HSE06 run on Ge2 Sb1 Sc1 Te5 (P3m1), -1% (0001) biaxial strain finished: calculated minimum direct band gap = 0.656 eV
PBE+SOC run on Ag1 Li1 Te1 (P4/nmm) finished: E_form = -0.44 eV/atom
PBEsol run on Sc2O3 (P-3m1), +1.2% uniaxial strain along [11-20] finished: calculated minimum direct band gap = 3.805 eV; vs observed: unstrained Sc2O3 (Ia-3): band gap = 5.7 eV
PBEsol run on As1 In2 N1 (P-4m2) finished: density = 6.310 g/cm³, mean distance to the closest neighbouring atom = 2.356 Å, unit-cell parameter a = 3.962 Å, unit-cell parameter c = 10.68 Å, mean N-site bond distance (CN = 4) = 2.231 Å
CHGNet 0.3.0 (machine-learned potential) run on fluorite-type cobalt disilicide (Fm-3m), uniaxially strained by +2.4% along [111], zero transverse strain finished: minimum optical phonon frequency ω_min at the Γ point (imaginary modes negative) = -73.57 cm^-1
PBEsol run on SnGeSSe3, sheet (remark: doubtful) finished: EA = 5.46 eV
LDA run on Cd2Mg2S3Te (Pmmm), at 8 GPa finished: calculated band gap = 0.00 eV
PBEsol+D3(BJ) run on Al4PSb2As (Pm) finished: volume per atom = 24.8 Å3/atom
PBEsol run on niobium disulphide, two-dimensional structure finished: E_vac − EF = 6.10 eV
MACE-MPA-0 (machine-learned potential) run on Fe1 H1 O2 (Pmn21) finished: volume per atom = 8.8 Å3/atom; vs observed: Fe1 H1 O2 (Cmc21): volume = 9.32 Å³/atom (diffraction)
PBE run on Al3 Ga1 In4 N8 (Cm), +1% (001) biaxial strain finished: volume per atom = 13.5 Å3/atom
MACE-MPA-0 (machine-learned potential) run on 3R-MoSSe (R3m) (remark: doubtful: it includes the strain energy of another functional's geometry) finished: E_form = -0.74 eV/atom